formula & space group & case & lab value & method & calculated minimum vertical band gap [eV] \\
\hline
zirconia (ZrO$_2$) & #137 & - & ZrO2 (tetragonal, P42/nmc): smallest direct gap 5.87 eV (film, nanostructure, 5 nm layers in Al2O3 nanolaminate, Al2O3 absorption subtracted, optical transmission and reflection) & LDA (VWN) & 4.070 \\
ZrPtS$_4$ & #10 & - & - & vdW-DF-C09 & 0.729 \\
Ba$_3$SrNb$_2$O$_9$ & #164 & +6.75% shear deformation between [1$\bar{1}$00] and [11$\bar{2}$0] & - & HSE06@PBE & 4.752 \\
MgSnSSe & #187 & - & - & r2SCANh & 1.254 \\
lanthanum oxide (La$_2$O$_3$) & #191 & starting from the P321 structure & La2O3 (C-form, Ia-3): optical gap 5.6 eV (film, onset of strong absorption, UV absorption edge) & r²SCAN & 2.276 \\
Li$_2$CuCl$_3$ & #164 & - & - & GGA-PBEsol & 2.464 \\
SrTi2GeO6 & P4/mmm & at 2 GPa & - & B3LYP & 3.919 \\
CBTSe (BaCu$_2$SnSe$_4$) & #40 & -1% isotropic strain within the (001) plane & unstrained BaCu2SnSe4 (Ama2): band gap 1.72 eV (powder) & HSEsol & 1.362 \\
Ba$_3$ZrTi$_2$O$_9$ & #38 & +2% isotropic strain within the (001) plane & - & HSE06+D3(BJ)-ATM & 3.810 \\
ZrTiCl8 & P2 & +1.5% biaxial strain in the (001) plane & - & GW (G0W0@PBE) & 5.106 \\
Ba$_2$TiSnO$_6$ & #225 & - & - & PBE0 & 5.026 \\
InGa2AlP4 & Pm & +2% uniaxial strain along [001] & - & LDA & 0.999 \\